r2SCAN predicts that a tetragonal Mo2IrNiGe2(001) slab (No. 115) (12.6 Å thick layer) has a net moment of 0.3 μB per atom.
PBEsol predicts that orthorhombic CaFe3O5 (No. 63) has a net moment of 1.1 μB per atom.
PBE0 predicts that the V_As^× defect in triclinic SrBiAsO5 (No. 2) (32-atom supercell) has a calculated widest gap near the Fermi level of 3.214 eV, a calculated gap between filled and empty levels of 3.214 eV, a net spin moment of the cell of 1 μB and a largest spin moment on one atom of 0.331 μB.
HISS gives an orthorhombic Zr2TaGe6(001) slab (No. 21) (6.9 Å thick layer) (remark: doubtful: it includes the strain energy of another functional's geometry) a surface energy of 1.8 J/m².
r2SCAN+D3(BJ) predicts that ICl (Cm) has a lattice constant a of 8.776 Å, a lattice constant b of 7.095 Å and a lattice constant c of 6.085 Å.
r2SCAN+SOC gives the K_La defect (next to 3 As, 2 Bi and 1 Te) in triclinic La6BiAs3Te2 (No. 2) (1/18 substitution) a density of states within about 0.4 eV of the Fermi level of 0.312 states/eV per atom.
PBEsol gives Ca12SnSi3O4 (Im-3m) (remark: doubtful: the cell and its end members may not have kept one structure) an energy of mixing from Ca3SnO and Ca3SiO in the Pm-3m structure of 2.312 meV/atom.
PBEsol gives an orthorhombic AuSb(001) slab (No. 62) (11.2 Å thick layer) a mean distance to the nearest neighbour of 2.738 Å, a distance between the film's outermost nuclei of 9.059 Å and a shortest distance between two atoms of 2.684 Å.
Measurements on bulk Li2IrO3 (C2/m) find a band gap of 0.34 eV (optical conductivity onset). PBEsol predicts that the (010) surface of alpha-Li2IrO3 (C2/m) (8.4 Å film) (remark: doubtful: the gap is so narrow that the bands may be crossed or inverted) has a calculated smallest direct gap of 0.133 eV.
r2SCAN predicts that the V_Se^× defect in rhombohedral Ni2Se3 (No. 167) (30-atom supercell) has a density of states within about 0.4 eV of the Fermi level of 0.603 states/eV per atom.
PBEsol predicts that orthorhombic Fe5Co6Ge (No. 71) has a density of states within about 0.4 eV of the Fermi level of 0.869 states/eV per atom, a spin polarisation near the Fermi level of -57.58 % and a largest spin moment on one atom of 2.790 μB.
PBEsol gives the (100) surface of W2Mo13 (P-1) (10.2 Å film) a work function of 4.1 eV.